Computed values

AlNi2O4 (space group Fd-3m, No. 227) was studied in DFT (PBEsol), where its volume equals 9.4 Å3/atom. Within r2SCAN meta-GGA, GaCu2ScO4 (space group P-3m1, No. 164) (+3% biaxial strain in the (0001) plane) (remark: without LO-TO splitting) is found to have a maximum zone-center phonon frequency (no LO-TO splitting) of 743 cm⁻¹. Within DFT (PBEsol), a sheet of GeBi2Te4 is found to have a lattice constant a of 4.285 Å, a mean distance to the closest neighbouring atom of 3.002 Å and a vertical distance between the top and bottom atoms of 10.93 Å. ordered CoGe0.25Si0.75 (space group R3, No. 146) was studied in GFN1-xTB (tight binding), where its volume equals 11.6 Å3/atom. PbSiGe2 (space group R3m) (-3% biaxial strain in the (11-20) plane, other dimensions held) was studied in PET-OMAD-S (machine-learned potential), where its strain energy equals 18.71 meV atom⁻¹ and its mean in-plane stress σ∥ (positive = tensile) equals -4.076 GPa. Within MACE-MPA-0 (machine-learned potential), Mn2OTe (space group P3m1, No. 156) (remark: doubtful: it relaxed to a cell whose proportions differ from the given one's by over 8%) is found to have an incompressibility of 50 GPa. PtNbTe4 (space group P2/m, No. 10) was studied in AM05 (remark: doubtful: it includes the strain energy of another functional's geometry), where its ΔHf equals -0.25 eV per atom. BiSb3SeTe5 (space group R3m) was studied in PBE+D3(BJ), where its lattice constant a equals 4.263 Å, its lattice parameter c equals 59.18 Å, its D_calc equals 6.906 g cm⁻³, its mean distance to the closest neighbouring atom equals 3.008 Å, its shortest center-to-vertex distance in the Bi coordination polyhedron equals 3.042 Å and its longest Bi bond length in the first coordination shell equals 3.246 Å. Within DFT-LDA, Ni2PdSi3 (space group P4mm, No. 99) (+2% uniaxial strain along [100]) is found to have a volume of 12.1 Å3/atom. AlN (space group Fm-3m, No. 225) was studied in HSE06 hybrid DFT, where its theoretical band-gap energy equals 5.90 eV. Measurements on AlN (phase not stated) find a band gap of 6.0 eV (gate dielectric). Within DFT (PBEsol), ordered Ga0.5Al0.5N (space group P3m1, No. 156) is found to have a Debye characteristic temperature from elastic data of 725.6 K. Within DFT-LDA, epsilon-TaN (space group P-62m, No. 189) is found to have a N(E) within ~0.2 eV of EF of 0.093 states/eV per atom. Zr2LaKO6 (space group Pmma, No. 51) (+0.75% biaxial strain in the (001) plane) was studied in DFT (PBE), where its theoretical band-gap energy equals 3.34 eV. Ta2ScYO8 (space group P2, No. 3) (+1.6% uniaxial strain along [010], other dimensions held) was studied in DFT (PBE) (remark: doubtful), where its electron band mass equals 1.97 mₑ. Within DFT-LDA, chalcopyrite AlAgS2 is found to have a volume of 20.1 Å3/atom. As measured, it has a volume of 20.80 Å³/atom (diffraction). Within DFT (PBE), a two-dimensional structure of AuBiSnTe4 (remark: doubtful) is found to have an electron work function of 4.69 eV. Within DFT (PBEsol), Ti2CrN3 (space group P-3m1) (+4.5% shear strain between [1-100] and [0001]) is found to have a N(E) within ~0.2 eV of EF of 0.476 states/eV per atom, a spin polarization near the Fermi level of 12.91 %, a maximum spin magnetic moment on a single atom of 2.043 μB, a strain energy of 11.80 meV atom⁻¹ and a tangential stress of 9.110 GPa. Within HSE06 hybrid DFT, InCuGeSe4 (space group I-4, No. 82) (+2% biaxial strain in the (001) plane) is found to have a theoretical band-gap energy of 1.81 eV. Experimentally, unstrained InCuGeSe4 (tetragonal) has a band gap of 1.26 eV. ordered In0.75Al0.25Sb (space group Pm, No. 6) (+1% uniaxial strain along [100]) was studied in DFT (PBE), where its longest Al bond length in the first coordination shell equals 2.762 Å and its strain averaged over the two transverse directions equals -0.252 %. SnNa4O4 (space group P-1, No. 2) (-2% uniaxial strain along [001]) was studied in DFT (PBE), where its lattice constant a equals 5.981 Å, its b equals 5.993 Å, its lattice parameter c equals 8.791 Å, its D_calc equals 3.280 g cm⁻³, its mean distance to the closest neighbouring atom equals 2.150 Å and its shortest center-to-vertex distance in the O coordination polyhedron equals 1.968 Å. ScInGa2O6 (space group R3) (+1.5% biaxial strain in the (0001) plane, other dimensions held) was studied in RPBE, where its theoretical band-gap energy equals 2.52 eV. Within MACE-MPA-0 (machine-learned potential), T′-La2CuO4 (space group I4/mmm) is found to have a volume of 14.7 Å3/atom. In experiments on La2CuO4 (Cmce), the volume is 13.58 Å³/atom (diffraction). Within DFT (PBE), Sn3TiMg2O10 (space group Cm, No. 8) (remark: doubtful) is found to have a direction-averaged hole mass mh (harmonic mean) of 2.615 mₑ. Within DFT-LDA, Ag8S (space group F-43m, No. 216) is found to have a ΔHf of 0.35 eV per atom. AgAl (space group C2/m, No. 12) (-1% biaxial strain in the (100) plane) was studied in DFT (PBE), where its lattice constant a equals 9.881 Å, its b equals 2.911 Å, its lattice parameter c equals 4.735 Å, its D_calc equals 6.629 g cm⁻³, its mean distance to the closest neighbouring atom equals 2.768 Å and its shortest center-to-vertex distance in the Ag coordination polyhedron equals 2.768 Å. Within PET-MAD-S 1.6+D3(BJ) (machine-learned potential), defect pyrochlore TaAgO3 is found to have a speed of sound (longitudinal, polycrystalline) of 5.151 km/s, a transverse sound velocity vt of the polycrystalline aggregate of 2.798 km/s and a Debye characteristic temperature from elastic data of 385.7 K. ordered Hf0.8Zr0.2Se2 (space group P-3m1, No. 164) was studied in HSE06@PBE, where its theoretical band-gap energy equals 1.20 eV. Within DFT (PBEsol), Cu2NiPt (space group Cm, No. 8) is found to have a volume of 12.2 Å3/atom. ordered Ta0.5Nb0.5Ru (space group P4/mmm, No. 123) (+1.6% biaxial strain in the (001) plane) was studied in optB88-vdW, where its theoretical band-gap energy equals 0.00 eV. Al2In (space group I4/mmm, No. 139) (at 4 GPa) was studied in DFT (PBE), where its minimum optical phonon frequency ω_min at the Γ point (imaginary modes negative) equals 66.36 cm⁻¹. ordered Ga0.8In0.2N (space group R-3m, No. 166) (+1% biaxial strain in the (0001) plane, other dimensions held) was studied in HSEsol, where its theoretical direct band gap equals 1.996 eV. When Ga0.8In0.2N (alloy, P63mc) is measured, the band gap is 2.58 eV (film, 51 nm, band-edge photoluminescence peak). Within DFT (PBEsol), CrN (space group I4/mmm, No. 139) (+2.4% shear strain between [100] and [001]) (remark: doubtful) is found to have a N(E) within ~0.4 eV of EF of 0.651 states/eV per atom.